First-principles data

Q: What does PBE0 give for monoclinic HfZrTiS3Se3 (Cm)?
A: The calculated bandgap is 1.5 eV.

Q: What does MACE-MPA-0 (machine-learned potential) give for tetragonal Pt4S (P-421c) (under an applied pressure of 2.5 GPa)?
A: The V/N is 15 Å³ per atom.

Task: estimate the rev-vdW-DF2 result for monoclinic Ta2Te8ICl (C2).
Answer: electron effective mass 0.51 mₑ

Task: estimate the rev-vdW-DF2 result for Hf4TiSSe9 (Cm).
Answer: E_form -1.3 eV atom⁻¹

Task: estimate the HSE06@PBE result for monoclinic H6InGaN2F6 (Cm).
Answer: calculated minimum vertical band gap 6.782 eV

Task: estimate the HSE result for orthorhombic LaGaAsBi (C2221) (remark: doubtful: it includes the strain energy of another functional's geometry).
Answer: E_form -0.8 eV atom⁻¹

Q: What does r²SCAN give for tetragonal Ti4Ru5Al (P4/mmm) (-1.2% uniaxial strain parallel to [100])?
A: The cell parameter along the c axis is 15.25 Å, the density is 8.501 g/cm3, the nearest-neighbor distance averaged over all atoms is 2.617 Å, the shortest Ru–neighbor distance in the first coordination shell is 2.594 Å, the first-shell Ru bond distance (max.) is 2.688 Å and the average strain perpendicular to the loading direction is 0.255 %.

Task: estimate the GGA-PBEsol result for monoclinic InGaAl4As4P2 (Cm) (remark: doubtful).
Answer: electron effective mass 0.12 mₑ

Task: estimate the TASK result for tetragonal CdZnGeSe4 (I-4) (biaxially strained by -4.5% in the (001) plane).
Answer: electron effective mass 0.26 mₑ

Q: What does rVV10 give for triclinic C14H12O8S4 (P-1)?
A: The harmonic mean of the directional hole effective masses is 2.109 mₑ.

Q: What does HSE give for tetragonal K2MgCl2I2 (I4/mmm)?
A: The lattice parameter a is 5.048 Å, the cell parameter along the c axis is 17.93 Å, the density is 3.106 g/cm3, the nearest-neighbor distance averaged over all atoms is 2.899 Å, the shortest I–neighbor distance in the first coordination shell is 2.921 Å and the first-shell I bond distance (max.) is 2.921 Å.

Q: What does evGW0@r2SCAN give for tetragonal LaYIn2O6 (P4/mmm)?
A: The calculated bandgap is 3.2 eV.

Q: What does PBEsol+SOC give for trigonal Mg2SSe (P3m1)?
A: The calculated bandgap is 2.6 eV.

Task: estimate the AM05 result for hexagonal NiSn8 (P-62m).
Answer: electronic DOS in a window of about ±0.2 eV centered on the Fermi energy 0.432 states/eV per atom

Q: What does r²SCAN give for RuAg7 (I4/mmm)?
A: The electronic DOS in a window of about ±0.4 eV centered on the Fermi energy is 0.454 states/eV per atom, the G_VRH is 32.62 GPa, the Hill Young's modulus EH is 89.05 GPa, the largest normal-mode wavenumber at the simulation cell's Brillouin-zone center is 179.6 cm⁻¹, the highest spin moment of any atom is 1.711 Bohr magnetons and the Poisson's ratio (Hill) is 0.365.

Q: What does B1WC give for Mg3ZnSTeSe2 (Amm2) (on the lattice of Cd3ZnSTeSe2)?
A: The calculated minimum vertical band gap is 1.736 eV.

Task: estimate the r²SCAN result for orthorhombic V2MoO8 (Cmm2) (biaxially strained by +1% in the (010) plane).
Answer: electron effective mass 0.99 mₑ

Experimentally, NaAlSe2 (C2/c) has a volume of 24.88 Å³/atom (diffraction).
Task: estimate the r²SCAN result for tetragonal NaAlSe2 (I4/mcm).
Answer: V/N 23 Å³ per atom

Q: What does CHGNet 0.3.0 (machine-learned potential) give for tetragonal CdCoOS (P4/nmm)?
A: The V/N is 17 Å³ per atom.

Q: What does PET-OMat-S (machine-learned potential) give for rhombohedral ZnGaSbS (R3m)?
A: The bulk elastic modulus is 49 GPa.

Task: estimate the r2SCAN+D3(BJ) result for trigonal NbMo3Se7Te (P3m1) (biaxially strained by +1% in the (0001) plane).
Answer: V/N 22 Å³ per atom

Task: estimate the r2SCAN+D3(BJ) result for trigonal ZrSnSe2Te2 (P-3m1) (biaxially strained by +1.5% in the (0001) plane).
Answer: out-of-plane strain ε⊥ for the (0001) orientation -0.899 %

Task: estimate the GGA-PBEsol result for tetragonal La2Ir4GeSn3 (P-4m2).
Answer: electronic DOS in a window of about ±0.2 eV centered on the Fermi energy 0.583 states/eV per atom

Q: What does BEEF-vdW give for Fe2CoPt8 (C2/m)?
A: The electronic DOS in a window of about ±0.4 eV centered on the Fermi energy is 0.855 states/eV per atom, the near-EF spin polarization is -20.60 % and the highest spin moment of any atom is 3.076 Bohr magnetons.